Computed values

* monoclinic Ga2MgS4 (C2/c): PBE+D3 static permittivity 10.2
* bcc W: r²SCAN+D4 volume 15.8 Å³/atom; vs experimental value: volume 15.85 Å³/atom (298 K, diffraction)
* BaMnO3 (P63mc): RPBE static permittivity 29.3
* corundum-type V2O3 (R-3c): DFT-PBE isotropic shear modulus 96.8 GPa, isotropic Young's modulus 251 GPa, isotropic Poisson's ratio 0.297, elastic constant C11 298 GPa, elastic constant C12 130 GPa, elastic constant C13 168 GPa; vs experimental value: shear modulus 80.18 GPa (α-Al2O3 type (trigonal), single crystal, 273 K, Hill average, ultrasonic pulse), Poisson's ratio 0.294 (α-Al2O3 type (trigonal), single crystal, 298 K, Hill average, ultrasonic pulse), C11 265 GPa (high-temperature metallic phase, 298 K), C12 71 GPa (trigonal, single crystal, 293 K, ultrasonic), C13 150 GPa (high-temperature metallic phase, 273 K)